DFT results

Calculations on Nb12O29 (C2/m, monoclinic) ((100) plane strained biaxially by -0.8%) with r2SCAN meta-GGA yield a volume of 13.9 Å³ per atom. Measurements on unstrained Nb12O29 (C2/m) find a volume of 13.96 Å³/atom (diffraction).

With DFT (PBEsol), we obtain for Ca6Fe2O (Fm-3m, cubic) a lowest optical phonon at the zone centre (negative if imaginary) of -200.9 cm⁻¹.

With DFT (PBEsol), we obtain for Au7Ni2In2 (C2/m, monoclinic) (same cell size and shape as Au7Ag2In2) a density of states within about 0.4 eV of the Fermi level of 0.795 states/eV per atom, a spin polarisation near the Fermi level of -33.44 % and a largest spin moment on one atom of 0.391 μB.

Calculations on LaFCl2 (R3m, rhombohedral) with DFT (PBEsol) yield a calculated band gap of 4.14 eV.

With DD-RSH-CAM, we obtain for Li2O (Pnma) (at 4 GPa) a calculated band gap of 10.02 eV. Measurements on Li2O (Fm-3m) at ambient pressure find a band gap of 8.0 eV (single crystal).

Calculations on Mg2Sn2S3Se (R-3m, rhombohedral) with PET-OMAD-S (machine-learned potential) yield a bulk modulus of 62 GPa.

Calculations on C18H4F4N4Te4 (P-1, triclinic) with DFT-LDA (remark: doubtful: it relaxed to a cell whose proportions differ from the given one's by over 8%) yield a calculated smallest direct gap of 0.926 eV.

Calculations on C10H10F6ClN2P (C2/m, monoclinic) (sheared by +4.5% between the [100] and [010] axes) with HSE06+D3 yield a mean electron effective mass of 3.47 electron masses.

Calculations on Bi3Sb2S2 (C2/m) with PET-OMAD-S (machine-learned potential) (remark: without LO-TO splitting) yield a highest zone-center phonon frequency of 237 cm⁻¹.

With DFT (PBEsol), we obtain for NbMo (R-3m, rhombohedral) a volume of 16.7 Å³ per atom.

With DFT (PBEsol), we obtain for SmNiRuGe2 (I-4m2, tetragonal) a density of states within about 0.2 eV of the Fermi level of 2.022 states/eV per atom, a spin polarisation near the Fermi level of 78.44 % and a largest spin moment on one atom of 5.558 μB.

With DFT (PBEsol), we obtain for Sb2AsTe (C2/m, monoclinic) a density of 6.827 g/cm³, a mean distance to the nearest neighbour of 2.953 Å, a lattice constant a of 14.29 Å, a lattice constant b of 8.588 Å, a lattice constant c of 8.416 Å and a β of the conventional cell of 122.9 °.